Simulation summary

## rhombohedral Mo7 Ta1 (#166)
r2SCAN results
lattice parameter along the a axis: 4.479 Å
lattice parameter c: 21.94 Å
volumetric mass density: 11.14 g/cm³
average nearest-neighbor distance: 2.714 Å
separation of the closest pair of atoms: 2.708 Å

## tetragonal Hf2 Mg1 Zr1 (#99), indium atom occupying a magnesium lattice site (In_Mg), 1-in-9 replacement
r2SCAN results
remark: doubtful: the k-mesh, or the interpolation on it, may be too coarse
lattice parameter along the a axis: 3.131 Å
lattice parameter c: 9.189 Å
average distance from the dopant site to its 12 nearest neighbors: 3.202 Å

## monoclinic Ba3 P4 Zn2 (#12), gallium atom occupying a zinc lattice site (Ga_Zn), 1-in-8 replacement
r2SCAN results
lattice parameter along the a axis: 16.50 Å
b-axis length: 4.384 Å
lattice parameter c: 7.067 Å
average distance from the dopant site to its 4 nearest neighbors: 2.488 Å
ΔV_atom/V_atom: 0.075 %

## C15 YbNi2
PBEsol results
lattice parameter along the a axis: 7.001 Å
measured: a = 7.092 Å (cubic MgCu2 type Laves phase, single crystal, powder XRD)

## gamma-Ge3N4 (#227), tungsten atom occupying a germanium lattice site (W_Ge) (6-fold site), 1-in-24 replacement
r2SCAN results
lattice parameter along the a axis: 8.247 Å
average distance from the dopant site to its 6 nearest neighbors: 2.070 Å
ΔV_atom/V_atom: 1.152 %

## Ge3SiC (Cm), Al substituting for Si (next to 1 C), 7.14% Al
r2SCAN results
lattice parameter along the a axis: 12.05 Å
b-axis length: 3.648 Å
lattice parameter c: 9.042 Å
average distance from the dopant site to its nearest neighbor: 1.976 Å
ΔV_atom/V_atom: 0.129 %

## olivine MnPO4, titanium atom occupying a manganese lattice site (Ti_Mn), 12.5% Ti doping
r2SCAN results
remark: not the ground state
lattice parameter along the a axis: 9.717 Å
b-axis length: 5.938 Å
lattice parameter c: 4.828 Å
average distance from the dopant site to its 4 nearest neighbors: 1.922 Å
ΔV_atom/V_atom: 0.529 %

## tetragonal Nb5 Te4 (#87)
r2SCAN results
lattice parameter along the a axis: 10.38 Å
lattice parameter c: 3.706 Å
measured: a = 10.231, c = 3.719 Å (Ti5Te4 type)

## hexagonal Ag1 C3 Ti4 (#194)
r2SCAN results
lattice parameter along the a axis: 3.070 Å
lattice parameter c: 23.91 Å

## orthorhombic ordered TaW0.75Mo0.25 (#47)
r2SCAN results
lattice parameter along the a axis: 3.225 Å
b-axis length: 4.572 Å
lattice parameter c: 9.092 Å

## tetragonal SrTiO3 (I4/mcm), Y substituting for Ti, 1 in 8
r2SCAN results
lattice parameter along the a axis: 5.590 Å
lattice parameter c: 7.978 Å
average distance from the dopant site to its 6 nearest neighbors: 2.161 Å
ΔV_atom/V_atom: 4.064 %

## cubic Nb1 O1 Sc3 (#221)
r2SCAN results
lattice parameter along the a axis: 4.425 Å

## cubic F3 H1 Na4 (#221), lithium atom occupying a sodium lattice site (Li_Na) (next to 4 F and 2 H), 1-in-16 replacement
r2SCAN results
lattice parameter along the a axis: 4.600 Å
average distance from the dopant site to its 6 nearest neighbors: 2.200 Å
ΔV_atom/V_atom: -1.958 %

## hexagonal Mo1 Nb1 S2 Se2 (#187), indium atom occupying a molybdenum lattice site (In_Mo), 1-in-4 replacement
r2SCAN+D3(BJ) results
lattice parameter along the a axis: 3.382 Å
lattice parameter c: 12.45 Å
average distance from the dopant site to its 6 nearest neighbors: 2.678 Å
ΔV_atom/V_atom: 3.447 %

## hexagonal Ni5 Pd1 (#189), cobalt atom occupying a nickel lattice site (Co_Ni) (next to 9 Ni and 3 Pd), 1-in-30 replacement
r2SCAN results
lattice parameter along the a axis: 4.356 Å
lattice parameter c: 4.152 Å
average distance from the dopant site to its 12 nearest neighbors: 2.507 Å
ΔV_atom/V_atom: -0.058 %

## cubic Pt1 Sb1 Se1 (#198), indium atom occupying an antimony lattice site (In_Sb), 1-in-16 replacement
r2SCAN results
lattice parameter along the a axis: 6.383 Å
average distance from the dopant site to its 4 nearest neighbors: 2.706 Å
ΔV_atom/V_atom: -0.372 %

## orthorhombic Al2 Au7 Mg1 (#69), silver atom occupying a gold lattice site (Ag_Au) (11-fold site), 1-in-21 replacement
PBEsol results
lattice parameter along the a axis: 6.013 Å
b-axis length: 6.025 Å
lattice parameter c: 19.45 Å
average distance from the dopant site to its 11 nearest neighbors: 2.874 Å
ΔV_atom/V_atom: 0.028 %

## tetragonal PbTiO3 (#99), hydrogen atom occupying an oxygen lattice site (H_O) (1-fold site), 1-in-18 replacement
r2SCAN results
lattice parameter along the a axis: 3.912 Å
lattice parameter c: 4.142 Å
average distance from the dopant site to its nearest neighbor: 1.941 Å
ΔV_atom/V_atom: -4.299 %

## cubic diamond (C), substitutional selenium (Se_C), 1-in-54 replacement
r2SCAN results
lattice parameter along the a axis: 3.615 Å
average distance from the dopant site to its 4 nearest neighbors: 1.831 Å
ΔV_atom/V_atom: 4.390 %

## tetragonal Ag1 Al4 (#87)
PBEsol results
lattice parameter along the a axis: 6.372 Å
lattice parameter c: 4.033 Å

## Rb4Au2SbBi (Amm2)
r2SCAN results
lattice parameter along the a axis: 7.026 Å
b-axis length: 11.10 Å
lattice parameter c: 7.982 Å

## hexagonal Ir3 Rh3 Ti2 (#187), vanadium atom occupying a titanium lattice site (site 2 of 2), 1-in-6 replacement
r2SCAN results
lattice parameter along the a axis: 5.455 Å
lattice parameter c: 4.366 Å
average distance from the dopant site to its 12 nearest neighbors: 2.695 Å
ΔV_atom/V_atom: -0.680 %

## Ta2WGe6 (C222), Bi substituting for Ge (next to 5 Ge, 2 Ta and 3 W), 1 in 24
r2SCAN results
lattice parameter along the a axis: 4.950 Å
b-axis length: 8.652 Å
lattice parameter c: 6.748 Å
average distance from the dopant site to its 10 nearest neighbors: 2.892 Å
ΔV_atom/V_atom: 2.209 %

## monoclinic Al5 Ga3 N4 P4 (#6), mercury atom occupying a gallium lattice site (Hg_Ga) (next to 3 N and 1 P), 1-in-6 replacement
r2SCAN results
lattice parameter along the a axis: 6.360 Å
b-axis length: 3.439 Å
lattice parameter c: 11.42 Å
average distance from the dopant site to its 4 nearest neighbors: 2.420 Å
ΔV_atom/V_atom: 2.612 %